Calculated properties

## As6S2Te7 (space group C2/m, #12)
LDA results
calculated min. direct gap: 0.192 eV

## AgAuCdSiSe4 (space group I-4, #82)
PBE0 results
calculated min. direct gap: 1.603 eV

## strontia (SrO) (space group Pm-3m, #221), external pressure of 5 GPa
r²SCANh results
calculated min. direct gap: 4.118 eV
measured: SrO (NaCl type, Fm-3m) at ambient pressure: smallest direct gap 5.79 eV (single crystal, 2 K, direct gap at X point)

## Sr4Bi2S (space group I4/mmm, #139)
HSE06 results
calculated min. direct gap: 0.846 eV
reciprocal of the direction-averaged inverse hole effective mass: 0.208 mₑ

## VNbO5 (space group P4/nmm, #129), under uniaxial strain of +0.75% in the [100] direction
MN12-SX results
calculated min. direct gap: 3.075 eV

## AuIn3P2Te2 (space group P-4m2)
CAM-B3LYP results
calculated min. direct gap: 2.679 eV

## Ti3Ni3PtSb4 (space group Cm, #8)
HSE06 results
calculated min. direct gap: 1.226 eV

## LiBa4TaNb2O12 (space group I4/mmm), on the lattice of LiSr4TaNb2O12
MS1 results
calculated min. direct gap: 3.032 eV

## Li8SnSiO8 (space group Amm2, #38)
GLLB-SC results
calculated min. direct gap: 6.465 eV

## Ga2InPAs2 (space group P3m1, #156)
N12-SX results
calculated min. direct gap: 1.087 eV

## hafnium tetrachloride (HfCl4) (space group P2/c, #13), +2% equibiaxial strain in (001), other strain components zero
HSE06@PBE results
calculated min. direct gap: 5.521 eV

## Pb2Cd2SnS5 (space group I4mm, #107), -1% isotropic strain within the (110) plane
HSE06 results
calculated min. direct gap: 0.931 eV
elastic strain energy: 1.958 meV atom⁻¹
average in-plane stress (tensile positive): -1.205 GPa

## CdZn7S6Se2 (space group P3m1, #156)
LDA results
calculated min. direct gap: 1.423 eV

## TeO2 (space group C2/c)
DD-r²SCANH results
calculated min. direct gap: 5.590 eV
measured: TeO2 (alpha-TeO2 (paratellurite), P41212): smallest direct gap 3.79 eV (powder, diffuse reflectance spectroscopy)

## Rn (space group Im-3m), at 1.5 GPa
B1WC results
calculated min. direct gap: 5.718 eV

## SrPtO3 (space group Cmcm, #63)
r²SCANh results
calculated min. direct gap: 2.421 eV

## cadmium aluminate (CdAl2O4) (space group Imma, #74), fixed CdFe2O4 cell
HSE06 results
calculated min. direct gap: 3.233 eV
Hill-averaged shear modulus G_H: 71.60 GPa
Hill-averaged Young's modulus: 180.2 GPa
ν (Hill average): 0.259
longitudinal wave velocity of the polycrystalline aggregate: 6.846 km/s
speed of sound (shear waves, polycrystal): 3.906 km/s

## C12H12S4 (space group P21/c), at 1 GPa
r²SCAN+D3(BJ) results
calculated min. direct gap: 1.454 eV

## SrAg2S2 (space group I4_1/amd, #141)
HSE06 results
calculated min. direct gap: 3.103 eV

## lithium aluminum selenide (LiAlSe2) (space group I-42d, #122)
PBEsol results
calculated min. direct gap: 2.910 eV
measured: LiAlSe2 (Pna21): band gap 3.6 eV (powder, optical band gap)

## post-aragonite calcium carbonate (space group Pmmn, #59)
DD-RSH-CAM results
calculated min. direct gap: 8.872 eV

## C10H14MgN4O8 (space group P-1, #2), external pressure of 2 GPa
rVV10 results
calculated min. direct gap: 3.064 eV

## C6F4I2 (space group P2_1/c, #14), -2% isotropic strain within the (001) plane
DD-r²SCANH results
calculated min. direct gap: 5.632 eV

## cubic rubidium cadmium trifluoride
HSE06 results
calculated min. direct gap: 6.782 eV
reciprocal of the direction-averaged inverse hole effective mass: 0.973 mₑ
optical transition energy (median): 16.74 eV